Calculated properties

formula	space group	method	result	observed
AlMg2AgSe4	I-42m	r²SCAN+rVV10	volume 25 Å³ per atom	-
C12H7O3F(001) surface	P-1	r²SCAN+rVV10	surface energy 0.1 J/m²	-
Ba7Hf(BO3)6	R-3	r²SCAN	shear modulus 31 GPa; Young's modulus 78 GPa	-
SrCaO4(100) surface	C2/m	r²SCAN	surface energy 0.3 J/m²	-
Lu2Sn2O7	Fd-3m	DD-r²SCANH with spin-orbit coupling	computed band gap 5.5 eV	-
rock-salt BN	-	r²SCAN	volume 5 Å³ per atom	BN (F-43m): volume 5.91 Å³/atom (diffraction)
Mn2Ca3O7	I4/mmm	r²SCAN	volume 11 Å³ per atom	Mn2Ca3O7 (Cmcm): volume 11.21 Å³/atom (diffraction)
Al2MgGeN4	I-42m	AFQMC on cohesion (with the RPA's size correction)	cohesive energy by AFQMC 5.17 eV per atom; share of the cohesive energy that comes from correlation 39.1 %	-